Computed values

With SG4, we obtain for Cu2AuIn2 (P3m1) a theoretical E_g of 0.0 eV. Calculations on Pb3Ge5 (Pmm2) (on the lattice of Sn3Ge5) with PBEsol yield a theoretical E_g of 0.0 eV. With HSE06, we obtain for MgZrZn (P4/nmm) a theoretical E_g of 0.0 eV. Calculations on BaAuSn (P63/mmc) ((11-20) in-plane biaxial strain of +1.5%, no out-of-plane cell relaxation) with r2SCAN+SOC yield a theoretical E_g of 0.0 eV. With optB88-vdW, we obtain for RbI (P63/mmc) a theoretical E_g of 3.6 eV. In the lab, RbI (Fm-3m) shows a band gap of 6.37 eV. Calculations on Sr2Cu (I4/mcm) with HSE06 yield a theoretical E_g of 0.0 eV. Calculations on WCuAl4 (P4/mmm) with PBEsol yield a theoretical E_g of 0.0 eV. Calculations on ScInAlN3 (P3m1) (-0.75% uniaxial strain along [1-100]) with PBEsol yield a theoretical E_g of 1.6 eV. Calculations on AlB4N5 (R3m) (biaxially strained by -1% in the (0001) plane) with HSE06 yield a theoretical E_g of 4.0 eV. With HSE06, we obtain for CaTl2SiSe4 (I-42m) a theoretical E_g of 1.5 eV. Calculations on Ba3Sn2O7 (Cmmm) with DD-RSH-CAM yield a theoretical E_g of 4.7 eV. Calculations on LiBO2 (Cc) with GW (G0W0 from r2SCAN) yield a theoretical E_g of 8.1 eV. As measured, LiBO2 (P21/c) has an optical gap of 7.56 eV (vacuum-UV transmission cutoff). Calculations on Cs2SiS3 (C2/m) (-2.25% [010] uniaxial strain, lateral dimensions fixed) with SCAN+rVV10 yield a theoretical E_g of 3.4 eV. Calculations on BeHg2Zn2Te5 (R3m) with r2SCAN yield a theoretical E_g of 0.5 eV. With r2SCAN+rVV10, we obtain for MoTeS4 (P2/m) (biaxially strained by +1% in the (100) plane) a theoretical E_g of 0.0 eV. Calculations on Zr3Pd5AuAl3 (Imm2) with HSE03 yield a theoretical E_g of 0.0 eV. Calculations on dehydroxylated pyrophyllite (Al2Si4O11) ((001) in-plane biaxial strain of +2.25%, no out-of-plane cell relaxation) with GW (G0W0 from PBEsol) yield a theoretical E_g of 7.1 eV. With HSE06, we obtain for ordered In0.5Al0.5Sb (R3m) (biaxially strained by -1.5% in the (0001) plane) a theoretical E_g of 1.1 eV. With ωB97X, we obtain for K2Li2PbO4 (C2/m) a theoretical E_g of 7.9 eV. With PBE0, we obtain for Cs2ZnCl4 (I4/mmm) a theoretical E_g of 5.5 eV. Calculations on Sr2InSi (Amm2) with LDA yield a theoretical E_g of 0.0 eV. With WC, we obtain for ferroelectric LiTaO3 (R3c) (under 15 GPa) a theoretical E_g of 4.2 eV. Experimentally, LiTaO3 (R3c) at ambient pressure has a band gap of 4.7 eV. Calculations on Ti3Pt3Ge2Sn (I-4m2) with WC yield a theoretical E_g of 0.8 eV. With GW (G0W0 from HSE06), we obtain for Sr2Ca2Bi2S (I4/mmm) a theoretical E_g of 1.4 eV. Calculations on LiLuC (F-43m) (at the lattice parameters of LiScC) with DD-RSH-CAM yield a theoretical E_g of 1.3 eV. Calculations on PbSnSSe (R3m) with CAM-B3LYP (remark: doubtful: it relaxed to a cell whose proportions differ from the given one's by over 8%) yield a theoretical E_g of 3.1 eV. Calculations on ordered CaS0.5Te0.5 (R3m) with HSE06 yield a theoretical E_g of 3.1 eV. With PBEsol, we obtain for TaMoIr2 (I-4m2) (at the lattice parameters of TaFeIr2) a theoretical E_g of 0.0 eV. Calculations on Hf3TiCN3 (Pmmm) with LDA yield a theoretical E_g of 0.0 eV. With DD-PBE0, we obtain for Sc2InAlN4 (P3m1) (at the lattice parameters of Sc2GaAlN4) a theoretical E_g of 3.3 eV. Calculations on MgZn4Te3Se2 (P1) with GLLB-SC yield a theoretical E_g of 2.3 eV. Calculations on Nb2Pt (I4/mcm) with r2SCAN yield a theoretical E_g of 0.0 eV. Experiment gives Nb2Pt (P42/mnm) a band gap of 0 eV (a metal, no gap).